First-principles data

* GaScCu2O4 [No. 164]: DFT-LDA volume 11.4 A^3/atom
* Mn3SSe2 [No. 12], +3% biaxial strain in the (010) plane: GGA-PBEsol volume 18.3 A^3/atom
* NiSrO2 [No. 63], spins alternating (100) planes: GGA-PBEsol volume 13.7 A^3/atom [expt.: NiSrO2 (Cmcm): volume = 14.34 Å³/atom (diffraction)]
* CsBr [P63/mmc]: WC volume 56.6 A^3/atom
* ZnCd2Te3 [No. 164]: GGA-PBE volume 27.1 A^3/atom
* Ag2MgHgAs2S6 [P1]: r2SCAN meta-GGA volume 22.2 A^3/atom
* rock-salt zinc oxide, -1% biaxial strain in the (001) plane: r2SCAN+D3(BJ)-ATM volume 9.6 A^3/atom [expt.: unstrained ZnO (P63mc): volume = 11.90 Å³/atom (293 K, diffraction)]
* SnGe4Se5 [No. 160]: revPBE volume 26.5 A^3/atom
* CuPt [No. 221], at 12 GPa: CHGNet 0.3.0 (machine-learned potential) volume 13.0 A^3/atom
* InGa2Al2Sb5 [Imm2]: MACE-MPA-0 (machine-learned potential) volume 31.0 A^3/atom
* Ta2AsP [No. 44], +0.5% uniaxial strain along [010]: GGA-PBE volume 16.8 A^3/atom
* TiHfSr2O6 [No. 83]: GGA-PBE volume 13.1 A^3/atom